* Fe5CoPtNi (P4/mmm), under uniaxial strain of -0.8% in the [010] direction: DFT (PBEsol) cell volume per atom 11.7 Å3/atom
* K2SnSe3 (P-1): PET-OMat-S (machine-learned potential) cell volume per atom 35.6 Å3/atom
* ZrTi4N5 (C2/m): DFT (PBEsol) cell volume per atom 9.8 Å3/atom
* RuCuAl4 (P21/m), under uniaxial strain of -3% in the [001] direction: DFT (PBEsol) cell volume per atom 15.8 Å3/atom
* L12 Ag3In, under uniaxial strain of +2% in the [001] direction: DFT (PBE) (remark: doubtful: the k-mesh, or the interpolation on it, may be too coarse) cell volume per atom 19.0 Å3/atom [experimental value: unstrained Ag3In (Pm-3m): volume = 17.79 Å³/atom (diffraction)]
* LaAlO3 (I4/mcm): DFT (PBE) cell volume per atom 11.1 Å3/atom [experimental value: LaAlO3 (Pm-3m): volume = 11.08 Å³/atom (diffraction)]
* KLaTe2 (R-3m): r2SCAN+rVV10 cell volume per atom 38.5 Å3/atom [experimental value: volume = 38.36 Å³/atom (diffraction)]
* Sn5Ge5Si6 (Cm), (001) biaxial strain, ε = +2.25%: PET-OMat-S (machine-learned potential) cell volume per atom 26.8 Å3/atom
* Hf2ZrSiO8 (I-4m2), -0.75% biaxial strain in the (001) plane: PET-OMat-S (machine-learned potential) cell volume per atom 12.1 Å3/atom
* ZrTiO4 (P-4m2), at a pressure of 4 GPa: PET-MAD-S 1.6 (machine-learned potential) cell volume per atom 10.4 Å3/atom
* SnPbSTe (Pmn21): rev-vdW-DF2 cell volume per atom 29.5 Å3/atom
* TaVO5 (P21/m), -1.2% biaxial strain in the (001) plane: DFT (PBE) cell volume per atom 13.0 Å3/atom [experimental value: unstrained TaVO5 (Pnma): volume = 16.19 Å³/atom (diffraction)]
* NiPtS2 (P-3m1): MACE-MPA-0 (machine-learned potential) cell volume per atom 15.1 Å3/atom
* SiGe (R-3m), under uniaxial strain of +2% in the [11-20] direction: DFT (PBE) cell volume per atom 22.4 Å3/atom
* WMoO6 (Imma), at a pressure of 2 GPa: r2SCAN meta-GGA cell volume per atom 13.9 Å3/atom
* Hg2NBr (R3m), at a pressure of 8 GPa: PBE+D4 cell volume per atom 21.4 Å3/atom